{"formula": "InGa3Al2P6", "sg": "P3m1", "xc": "HSE06+D3(BJ)", "theoretical direct band gap [eV]": 2.159}
{"formula": "wurtzite gallium nitride", "lab value": "band gap = 3.42 eV (direct)", "xc": "HSE06", "theoretical direct band gap [eV]": 3.425}
{"formula": "In2Al3P5", "sg": "Imm2", "case": "+1% biaxial strain in the (100) plane", "xc": "HSE06@PBE", "theoretical direct band gap [eV]": 1.901}
{"formula": "ordered Ga0.8Al0.2As0.8Sb0.2", "sg": "Imm2", "case": "uniaxially strained by -3.6% along [001]", "xc": "PBE0", "theoretical direct band gap [eV]": 1.304}
{"formula": "CsCl-type cesium auride", "sg": "Pm-3m", "xc": "PBE+D3(BJ)", "theoretical direct band gap [eV]": 1.539}
{"formula": "rock-salt cesium chloride", "sg": "Fm-3m", "lab value": "CsCl (Pm-3m): band gap = 8.3 eV", "xc": "HSE06", "theoretical direct band gap [eV]": 6.206}
{"formula": "scheelite-type calcium molybdate", "sg": "I41/a", "case": "-1.5% biaxial (001) strain at constant perpendicular cell length", "lab value": "unstrained CaMoO4 (tetragonal scheelite, I41/a): band gap = 4.5 eV (single crystal, optical absorption)", "xc": "HSE06@PBE", "theoretical direct band gap [eV]": 5.260}
{"formula": "hexagonal barium iodide", "xc": "HSE06@PBE", "theoretical direct band gap [eV]": 3.771}
{"formula": "BiTeCl", "sg": "P63mc", "case": "+1.5% uniaxial strain along [0001]", "lab value": "BiTeCl (P63mc): band gap = 0.77 eV (an absorption edge that doping may raise slightly, at 5 K, by infrared transmission, on thin flakes)", "xc": "r²SCAN+D3(BJ)", "theoretical direct band gap [eV]": 1.638}
{"formula": "Cs2PdC2", "sg": "P-3m1", "xc": "PBE", "theoretical direct band gap [eV]": 1.649}
{"formula": "Si9Ge3N16", "sg": "P1", "case": "-1% biaxial strain in the (100) plane", "xc": "r2SCAN", "theoretical direct band gap [eV]": 4.838}
{"formula": "hexagonal BTO", "sg": "P63/mmc", "case": "[0001], [1-100] shear strain component = +6.75%", "lab value": "unstrained BaTiO3 (tetragonal, P4mm): smallest direct gap = 3.13 eV (single crystal, 298 K, from k^2 extrapolation, optical absorption edge)", "xc": "PBE", "theoretical direct band gap [eV]": 1.818}